DFT results

| Compound | Space group | Case | Theory | Calculated electronic band gap [eV] | measured |
|---|---|---|---|---|---|
| CoNiB2 | Amm2 | +1.5% biaxial strain in the (001) plane | LDA | 0.00 | - |
| tetragonal Al2PAs | P-4m2 | - | GW (G0W0 from PBE) | 2.11 | - |
| Mg2ZnO3 | Immm | - | WC | 2.59 | - |
| tetragonal GeSiO4 | I-4 | +1.5% biaxial strain parallel to (001) | PBE | 4.58 | - |
| hexagonal Ni6Ge2P | P-62m | at a pressure of 4 GPa | LDA | 0.00 | - |
| trigonal SnSSe | P-3m1 | at a pressure of 2 GPa | HSE06@PBE | 1.12 | SnSSe (alloy, P-3m1): band gap 1.59 eV (nanostructure, diffuse reflectance) |
| FeSi-type cobalt monogermanide | - | - | LAK | 0.00 | band gap 0 eV (metallic, no gap) |
| orthorhombic KInOSe | Pmm2 | -2.4% uniaxial deformation along [100] | LDA | 0.00 | - |
| tetragonal BiCoS3 | P4mm | -2% uniaxial deformation along [001] | r2SCAN | 0.00 | - |
| α-boron | R-3m | +1.5% uniaxial deformation along [1-100] | PBEsol | 1.37 | unstrained B (phase not stated): band gap 1.55 eV (298 K) |
| B8 barium oxide | - | -0.5% biaxial strain parallel to (0001) | PBE+D3(BJ) | 2.43 | unstrained BaO (rocksalt, Fm-3m): band gap 4.0 eV |
| tetragonal Pb2SnTiO6 | P4mm | - | HSE06 | 3.50 | - |
| rhombohedral WMoCrN3 | R32 | - | HSE03 | 0.00 | - |
| tetragonal FePt2Ni9 | P4/mmm | +3% biaxial strain parallel to (110) | LAK | 0.00 | - |
| cubic Al5Co3 | Im-3m | - | LDA | 0.00 | - |
| 2H-CuAlO2 | P63/mmc | - | HSE06 | 3.55 | - |